DFT results

chalcopyrite BeSnAs2(110) surface, 15.8 Å film
functional: r²SCAN
electron affinity (EA): 4.52 eV

TaPbSe2 (P-6m2)
functional: r²SCAN
DOS within ~0.2 eV of EF: 0.403 states/eV per atom
mean magnitude of the group velocity on the Fermi surface: 5.444 10⁵ m/s

GeCSi6 (Pm)
functional: WC
DOS within ~0.4 eV of EF: 0.106 states/eV per atom

Ga2NAs (P-4m2), neutral antisite Ga on the As sublattice (GaAs), 32-atom cell, from the pure elements
functional: GGA-PBEsol
defect formation energy: 1.06 eV

Nb2AsPO10 (P-4m2)
functional: MACE-MPA-0 (machine-learned potential)
Hill shear modulus: 46.10 GPa
modulus of elasticity (Hill average): 117.6 GPa
frequency of the highest optical mode at Γ in the computed cell: 1025 cm^-1

InAlO3 (P63/mmc), neutral vacant Al site (VAl), 30-atom cell
functional: PBE+D3(BJ)
total spin moment ms of the cell: 2.999 μ_B
maximum local spin moment: 0.464 μ_B

ferroelectric LiNbO3(11-20) surface, 5.1 Å film
functional: LDA
surface energy γ: 1.22 J m⁻²

Hf4N3(100) surface (I4/mmm), 11.2 Å film
functional: r2SCAN+D3(BJ)
work function: 2.79 eV

Sn2Ge2HfSi3O16 (Pmm2)
functional: SevenNet-l3i5 (machine-learned potential)
volume per atom: 10.2 Å³/atom

FeCoNi (P3m1)
functional: GGA-PBEsol
magnetic moment: 1.59 Bohr magnetons per atom
measured: Fe0.333Co0.333Ni0.333 (alloy, Fm-3m): saturation moment per atom = 1.702 μB (5 K, SQUID magnetometry)

TiMoN2 (Pmm2), neutral vacant N site (VN) (next to 4 Mo and 2 Ti), 32-atom cell
functional: r²SCAN
DOS within ~0.4 eV of EF: 0.258 states/eV per atom

ordered Sn0.75Ge0.25Se2 (P-3m1), two-dimensional crystal, 2 layers
functional: PBE+D3(BJ)
electron affinity (EA): 5.55 eV

LiAgF4(001) surface (P21/c), 12.1 Å film
functional: GGA-PBEsol
surface energy γ: 0.19 J m⁻²

In2SnSiO7 (Cm)
functional: SevenNet-l3i5 (machine-learned potential)
volume per atom: 13.8 Å³/atom

YScInN3 (I4mm)
functional: AM05
computed smallest direct gap: 0.621 eV

Sr2ZrTiO6 (I4/m), neutral vacant Sr site (VSr), 40-atom cell, from the pure elements
functional: r2SCAN+D3(BJ)
remark: doubtful: it includes the strain energy of another functional's geometry
defect formation energy: 9.92 eV

body-centered cubic W
functional: PW91
DOS within ~0.2 eV of EF: 0.457 states/eV per atom
mean magnitude of the group velocity on the Fermi surface: 8.292 10⁵ m/s

MnPtSb(110) surface (F-43m), 8.7 Å film
functional: GGA-PBE
remark: doubtful: it includes the strain energy of another functional's geometry
surface energy γ: 0.98 J m⁻²

Pt (Fm-3m)
functional: GGA-PBEsol
remark: doubtful
DOS within ~0.4 eV of EF: 1.494 states/eV per atom

Cd(100) surface (I4/mmm), 13.4 Å film
functional: GGA-PBEsol
DOS within ~0.2 eV of EF: 0.329 states/eV per atom

ZnHg3Cd4Te8 (C2)
functional: PBEsol+D3(BJ)
remark: doubtful: it includes the strain energy of another functional's geometry
enthalpy of mixing ΔH_mix from the I-42d end members ZnCdTe2 and HgCdTe2: 2.336 meV per atom

CdHgZnS3 (Cm)
functional: r²SCAN
a-axis lattice constant: 13.37 angstrom
b lattice parameter: 4.022 angstrom
lattice constant c: 11.57 angstrom

PtPdZn2(001) surface (Cmcm), 6.1 Å film
functional: LDA+SOC
remark: doubtful
DOS within ~0.2 eV of EF: 0.377 states/eV per atom

Sc2Ni2In(100) surface (P4/mbm), 3.5 Å film
functional: GGA-PBEsol
remark: doubtful
DOS within ~0.2 eV of EF: 0.782 states/eV per atom

wurtzite AlN (P63mc), neutral interstitial N (N_{i}), 48-atom cell
functional: GGA-PBEsol
computed widest gap in the density of states around EF: 2.226 eV
computed occupied-unoccupied gap: 0.512 eV
measured: undoped AlN (wurtzite, P63mc): band gap = 6.2 eV (300 K, direct)

In4SbP3 (P-43m)
functional: revPBE+D3(BJ)
Hill shear modulus: 26.18 GPa
modulus of elasticity (Hill average): 68.43 GPa
frequency of the highest optical mode at Γ in the computed cell: 305.2 cm^-1
enthalpy of mixing ΔH_mix from the F-43m end members InSb and InP: 39.09 meV per atom
Voigt-Reuss-Hill Poisson ratio ν_VRH: 0.307
Vickers hardness (empirical model): 3.954 GPa

Hg2ZnTe3 (Imm2)
functional: r2SCAN+rVV10
remark: doubtful: it includes the strain energy of another functional's geometry
enthalpy of formation: -0.27 eV atom⁻¹

NaSnN (P63mc)
functional: PET-MAD-S 1.6+D3(BJ) (machine-learned potential)
volume per atom: 17.0 Å³/atom
measured: volume = 17.44 Å³/atom (220 K, diffraction)

ordered MoTe1.5S0.5 (Cm), two-dimensional crystal, 1 layer
functional: rev-vdW-DF2
remark: doubtful
valence band maximum below the vacuum level: 4.92 eV

In3Al2P4As (R3m)
functional: PET-OMat-S (machine-learned potential)
volume per atom: 24.6 Å³/atom

wurtzite ZnS (P63mc), neutral S vacancy, 36-atom cell
functional: GGA-PBE
computed widest gap in the density of states around EF: 2.182 eV
computed occupied-unoccupied gap: 2.182 eV
measured: undoped ZnS (2H, P63mc): band gap = 3.91 eV (2 K, gap at Gamma)

SiGe (P3m1)
functional: r²SCAN
computed widest gap in the density of states around EF: 0.673 eV
computed occupied-unoccupied gap: 0.673 eV
measured: Si0.5Ge0.5 (alloy, amorphous): optical gap = 1.43 eV (film, hydrogenated a-Si,Ge:H, about 50 at.% Ge, magnetron sputtered, Tauc plot)